Simulation summary

According to PBE, Ti2CrN3 (P-3m1) (+3% uniaxial strain along [0001]) has a unit cell dimension a of 2.979 angstrom, a c lattice constant of 7.397 angstrom, a density of 5.543 g cm⁻³, a mean NN distance of 2.107 angstrom, a shortest Ti nearest-neighbour distance of 2.126 angstrom and a maximum first-shell bond length around titanium of 2.135 angstrom.
According to PBEsol, rutile RuO$_{2}$ has a unit cell dimension a of 4.466 angstrom, a c lattice constant of 3.094 angstrom, a density of 7.160 g cm⁻³, a mean NN distance of 1.933 angstrom, a shortest Ru nearest-neighbour distance of 1.933 angstrom and a maximum first-shell bond length around ruthenium of 1.973 angstrom. Experiment gives it a = 4.51, c = 3.11 Å (tetragonal) and a density of 6970 kg/m³ (tetragonal, 298 K).
At the PBEsol level, TaV3O8 (Cmmm) (-0.8% biaxial strain in the (100) plane) shows a unit cell dimension a of 6.507 angstrom, a cell parameter along the b axis of 6.470 angstrom, a c lattice constant of 5.753 angstrom, a density of 6.332 g cm⁻³, a mean NN distance of 1.925 angstrom and a shortest Ta nearest-neighbour distance of 1.975 angstrom.
According to PBE, Fe$_{6}$CoPt (P4/mmm, #123) (uniaxial strain ∥ [110]: -2.4%) has a unit cell dimension a of 4.078 angstrom, a c lattice constant of 5.889 angstrom, a density of 9.991 g cm⁻³, a mean NN distance of 2.493 angstrom, a shortest Co nearest-neighbour distance of 2.470 angstrom and a maximum first-shell bond length around cobalt of 2.470 angstrom.
According to PBE, K$_{2}$AgFeF$_{6}$ (Fm$\bar{3}$m, #225) (uniaxial strain ∥ [111]: +2%) (remark: not the ground state) has a unit cell dimension a of 8.741 angstrom, a density of 3.541 g cm⁻³, a mean NN distance of 2.229 angstrom, a shortest Ag nearest-neighbour distance of 2.400 angstrom, a maximum first-shell bond length around silver of 2.400 angstrom and an average Poisson strain of -0.944 %.
According to PBE, ordered InGa$_{0.5}$Al$_{0.5}$O$_{3}$ (Cm, #8) (uniaxial strain ∥ [100]: +2.4%) has a unit cell dimension a of 12.62 angstrom, a cell parameter along the b axis of 3.153 angstrom, a c lattice constant of 6.386 angstrom, a density of 5.755 g cm⁻³, a mean NN distance of 1.960 angstrom and a shortest In nearest-neighbour distance of 2.030 angstrom.
At the PBE level, VTaCSi (R3m, #160) shows a unit cell dimension a of 3.039 angstrom, a c lattice constant of 19.48 angstrom, a density of 8.698 g cm⁻³, a mean NN distance of 2.228 angstrom, a shortest C nearest-neighbour distance of 2.030 angstrom and a maximum first-shell bond length around carbon of 2.172 angstrom.
According to PBE, Cu$_{5}$Co$_{3}$ (P$\bar{6}$m2, #187) (under 12 GPa pressure) has a unit cell dimension a of 3.946 angstrom, a c lattice constant of 6.939 angstrom, a density of 8.775 g cm⁻³, a mean NN distance of 2.271 angstrom, a shortest Co nearest-neighbour distance of 2.236 angstrom and a maximum first-shell bond length around cobalt of 2.564 angstrom.
According to PBE+U, LiMnRhF$_{6}$ (P4$_{2}$nm, #102) has a unit cell dimension a of 4.818 angstrom and a c lattice constant of 9.570 angstrom.
According to PBEsol, rutile HfO2 (P42/mnm) has a unit cell dimension a of 4.830 angstrom, a c lattice constant of 3.210 angstrom, a density of 9.335 g cm⁻³, a mean NN distance of 2.084 angstrom, a shortest Hf nearest-neighbour distance of 2.084 angstrom and a maximum first-shell bond length around hafnium of 2.085 angstrom. In experiments on HfO2 (tetragonal, P42/nmc), the density is 10 g/cm³.
According to PBEsol, SiCO4 (P2) (-1.2% biaxial strain in the (010) plane) has a unit cell dimension a of 4.892 angstrom, a cell parameter along the b axis of 4.412 angstrom, a c lattice constant of 7.840 angstrom, a density of 3.065 g cm⁻³, a mean NN distance of 1.440 angstrom and a shortest C nearest-neighbour distance of 1.356 angstrom.
According to rev-vdW-DF2, HfMoSeTe$_{3}$ (P3m1, #156) ((0001) biaxial strain, ε = +2%) has a unit cell dimension a of 3.717 angstrom, a c lattice constant of 13.50 angstrom, a density of 7.569 g cm⁻³, a mean NN distance of 2.758 angstrom, a shortest Hf nearest-neighbour distance of 2.673 angstrom and a maximum first-shell bond length around hafnium of 2.897 angstrom.
According to PBE, β-Si$_{3}$N$_{4}$ (uniaxial strain ∥ [0001]: +1%) has a unit cell dimension a of 7.647 angstrom, a c lattice constant of 2.955 angstrom, a density of 3.114 g cm⁻³, a mean NN distance of 1.744 angstrom, a shortest Si nearest-neighbour distance of 1.742 angstrom and a maximum first-shell bond length around silicon of 1.756 angstrom. Experimentally, unstrained Si3N4 (β, P63/m) has a = 7.595, c = 2.902 Å (X-ray diffraction) and a density of 3200 kg/m³.
According to PBE, ordered AlTa$_{0.5}$Nb$_{0.5}$O$_{4}$ (Cm, #8) has a unit cell dimension a of 16.18 angstrom, a cell parameter along the b axis of 3.614 angstrom, a c lattice constant of 5.033 angstrom, a density of 5.145 g cm⁻³, a mean NN distance of 1.846 angstrom and a conventional unit-cell parameter β of 90.05 degrees.
According to r2SCAN, ordered PbS$_{0.8}$Se$_{0.2}$ (C2/m, #12) has a unit cell dimension a of 14.10 angstrom, a cell parameter along the b axis of 4.253 angstrom, a c lattice constant of 10.42 angstrom, a density of 7.587 g cm⁻³, a mean NN distance of 2.987 angstrom and a conventional unit-cell parameter β of 119.5 degrees.
At the r2SCAN level, FeB-type LaSi shows a unit cell dimension a of 8.493 angstrom, a cell parameter along the b axis of 4.008 angstrom, a c lattice constant of 6.071 angstrom, a density of 5.367 g cm⁻³ and a mean NN distance of 2.834 angstrom. As measured, LaSi (Pnma) has a = 8.392, b = 3.999, c = 6.062 Å (X-ray diffraction, on the paper's own axes) and a density of 5.386 g/cm³ (orthorhombic, X-ray density).
According to PBEsol, ordered Ta$_{0.5}$Nb$_{0.5}$TiSi$_{2}$ (Pmmm, #47) (under 2.5 GPa pressure) has a unit cell dimension a of 3.528 angstrom, a cell parameter along the b axis of 4.451 angstrom, a c lattice constant of 7.483 angstrom, a density of 6.811 g cm⁻³ and a mean NN distance of 2.553 angstrom.
At the PBE level, Ba2ZrMnO6 (P4/mmm) (remark: not the ground state) shows a unit cell dimension a of 5.712 angstrom, a c lattice constant of 4.157 angstrom, a density of 6.327 g cm⁻³ and a mean NN distance of 2.159 angstrom.
According to PBEsol, MnFeNi$_{2}$P$_{2}$ (Pmn2$_{1}$, #31) ((001) biaxial strain, ε = +1%) has a unit cell dimension a of 3.503 angstrom, a cell parameter along the b axis of 5.592 angstrom, a c lattice constant of 6.602 angstrom, a density of 7.452 g cm⁻³, a mean NN distance of 2.183 angstrom and a shortest Mn nearest-neighbour distance of 2.247 angstrom.
At the PBE+D3(BJ) level, ordered In$_{0.75}$Ga$_{0.25}$Se (P3m1, #156) shows a unit cell dimension a of 3.962 angstrom, a c lattice constant of 16.60 angstrom, a density of 5.372 g cm⁻³, a mean NN distance of 2.616 angstrom, a shortest Se nearest-neighbour distance of 2.539 angstrom and a maximum first-shell bond length around selenium of 2.646 angstrom.
At the LDA level, Pb$_{2}$CdSeTe$_{2}$ (P3m1, #156) (under 3 GPa pressure) shows a unit cell dimension a of 4.271 angstrom, a c lattice constant of 10.39 angstrom, a density of 8.707 g cm⁻³, a mean NN distance of 2.967 angstrom and an average distance from the Cd site to its 6 nearest neighbors of 2.882 angstrom.
At the PBEsol level, sinoite (Si$_{2}$N$_{2}$O) (uniaxial strain ∥ [001]: +2%) shows a unit cell dimension a of 8.905 angstrom, a cell parameter along the b axis of 5.512 angstrom, a c lattice constant of 4.965 angstrom, a density of 2.731 g cm⁻³, a mean NN distance of 1.673 angstrom and a shortest O nearest-neighbour distance of 1.632 angstrom. Experiment gives Si2N2O (Cmc21) a = 8.871, b = 5.491, c = 4.85 Å (diffraction, on the paper's own axes). Experiment gives unstrained Si2N2O (sinoite, Cmc21) a density of 2.84 g/cm³.
At the PBE level, CuAlAsBr (I2$_{1}$2$_{1}$2$_{1}$, #24) ((001) biaxial strain, ε = -1.6%) shows a unit cell dimension a of 5.813 angstrom, a cell parameter along the b axis of 6.010 angstrom, a c lattice constant of 11.59 angstrom, a density of 4.026 g cm⁻³, a mean NN distance of 2.376 angstrom and a shortest Al nearest-neighbour distance of 2.390 angstrom.
According to PBEsol, Bi$_{4}$Si$_{3}$O$_{12}$ (I$\bar{4}$3d, #220) has a unit cell dimension a of 10.29 angstrom, a density of 6.774 g cm⁻³ and a mean NN distance of 1.762 angstrom. In experiments on it, a = 10.278 Å (diffraction) and the density is 6.6 g/cm³ (eulytite, 298 K).